According to optB86b-vdW, Ti2AlN [P63/mmc] has a lattice constant a of 2.978 Å and a lattice constant c of 13.579 Å. Experimentally, Ti2AlN (P63/mmc) has a = 2.994, c = 13.61 Å (H phase, hexagonal).
At the optB86b-vdW level, alpha-CaF2 shows a lattice constant a of 5.450 Å. In experiments on CaF2 (Fm-3m), a = 5.46 Å (host lattice for dilute Eu2+ doping).
According to BLYP, BaTm2CuO5 [Pnma] has an electronic permittivity of 6.21.
According to HSE06, rock-salt SmS [Fm-3m] (explicit 4f valence electrons) has a magnetic moment of 3.00 μB/atom.
At the HSE06 level, ZrPt [Cmcm] shows a volume of 18.9 Å³/atom. As measured, ZrPt (Pm-3m) has a volume of 18.13 Å³/atom (diffraction).
At the r2SCAN+rVV10 level, AlB2-type HoB2 shows a lattice constant a of 3.272 Å and a lattice constant c of 3.819 Å. In the lab, HoB2 (P6/mmm) shows a = 3.283, c = 3.815 Å (polycrystal, powder X-ray diffraction).
At the HSE06 level, WOCl4 [I4] shows a formation energy of -1.22 eV/atom. Measurements on it find a formation enthalpy of -671.1 kJ/mol, or -1.159 eV/atom (298.15 K).
At the AM05 level, B1 KF shows a lattice constant a of 5.373 Å. When it is measured, a = 5.35 Å (rock-salt, 298 K).
At the RPBE level, Zr2Co [I4/mcm] shows a volume of 18.9 Å³/atom. In experiments on it, the volume is 18.62 Å³/atom (diffraction).
According to PBE, Fe2SiO4 [Pnma] has a formation energy of -1.64 eV/atom. Experimentally, it has a formation enthalpy of -1479.3 kJ/mol (fayalite, 298 K).
At the optB88-vdW level, cubic perovskite BaSnO3 shows a bulk modulus of 142 GPa. In experiments on BaSnO3 (Pm-3m), the bulk modulus is 145.87 GPa (cubic, ceramic, 298 K, about 95% dense, derived from measured E and G).
At the B3LYP level, zinc-blende BP [F-43m] (remark: without LO-TO splitting) shows a highest zone-center phonon of 820 cm-1. When it is measured, the highest zone-centre phonon is 794 cm⁻¹ (zinc blende, 300 K, Raman scattering).